{"formula": "ZrN", "sg": "P-62m", "xc": "HSE06", "volume per atom [Å^3/atom]": 13.0, "experiment": "ZrN (Fm-3m): volume 11.99 Å³/atom (diffraction)"}
{"formula": "sodium bismuth sulfide", "sg": "No. 166", "xc": "PBEsol", "volume per atom [Å^3/atom]": 29.9}
{"formula": "sodium palladium oxide Na2Pd3O4", "sg": "No. 71", "case": "-1% [001] uniaxial strain", "xc": "BLYP", "volume per atom [Å^3/atom]": 13.1}
{"formula": "MgCd2ZnTe4", "sg": "Pmm2", "xc": "r2SCAN+D3(BJ)", "volume per atom [Å^3/atom]": 32.5}
{"formula": "B1 magnesium selenide", "case": "(110) biaxial strain, ε = +1.5%", "xc": "SCAN", "volume per atom [Å^3/atom]": 20.8}
{"formula": "Ru-Zn-Ga-Al compound RuZnGaAl", "sg": "No. 216", "xc": "r2SCAN+D3(BJ)-ATM", "volume per atom [Å^3/atom]": 13.8}
{"formula": "RaIn2Br6", "sg": "R3", "xc": "HSE06+D3(BJ)", "volume per atom [Å^3/atom]": 37.7}
{"formula": "Bi2Ge2O7", "sg": "No. 12", "case": "external pressure of 12 GPa", "xc": "r2SCAN", "volume per atom [Å^3/atom]": 12.2}
{"formula": "silicon carbide", "sg": "No. 44", "xc": "HSE06", "volume per atom [Å^3/atom]": 10.8, "experiment": "SiC (24-layer polytype, R3m): volume 10.37 Å³/atom (diffraction)"}
{"formula": "B3P2Sb", "sg": "P3m1", "xc": "r2SCAN", "volume per atom [Å^3/atom]": 13.8}
{"formula": "titanium zinc antimonide TiZnSb", "sg": "No. 129", "xc": "HSE06", "volume per atom [Å^3/atom]": 19.3}
{"formula": "Ta2AlC MAX phase", "sg": "P63/mmc", "case": "-2% biaxial strain in the (11-20) plane", "xc": "PET-MAD-S 1.6 (machine-learned potential)", "volume per atom [Å^3/atom]": 13.9}